Pt2Ge (space group P63/mmc) by DFT (r2SCAN) => V/N 16.9 A^3/atom
RuCuO₂ (space group R3̄m) by DFT (LDA) => V/N 10.4 A^3/atom
Ca9ReO9 (space group P4/nmm) by DFT (r2SCAN) => V/N 13.8 A^3/atom
Zr₃Sr₂N₅ (space group R3̄m) by DFT (r2SCAN) => V/N 14.0 A^3/atom
GaI (space group Cmcm) by HSE06+D3 => V/N 29.4 A^3/atom
Gd₂O₃ (space group P2₁/m) by BEEF-vdW => V/N 15.1 A^3/atom [lab value: Gd2O3 (Ia-3): volume 15.80 Å³/atom (293 K, diffraction)]
TaRu₂Ge (space group I4/mmm) by DFT (r2SCAN) => V/N 14.7 A^3/atom
MgRb₄O₃ (space group P1̄) by r2SCAN+rVV10 => V/N 20.2 A^3/atom
AlSc₂SiSe₄ (space group P3̄m1) by hybrid DFT (HSE06) => V/N 25.8 A^3/atom
K2MgO2 (space group Ibam) by DFT (r2SCAN) => V/N 16.8 A^3/atom
W₃Ta₅In₄K₄O₂₄ (space group R3m) by DFT (r2SCAN) => V/N 14.7 A^3/atom
Zr₂₄Na₁₁N₃₆ (space group P3̄1m) by DFT (r2SCAN) => V/N 13.2 A^3/atom
Ga₂₆LaAs₂₇ (space group F4̄3m) by r2SCANh => V/N 23.2 A^3/atom
Zr₃₂O₉N₂₇ (space group P3m1) by DFT (r2SCAN) => V/N 12.3 A^3/atom
GaCoLa₂O₆ (space group R3̄) by r2SCAN+U => V/N 11.4 A^3/atom
Na6O(CO3)2 (space group R-3) by DFT (r2SCAN) => V/N 13.1 A^3/atom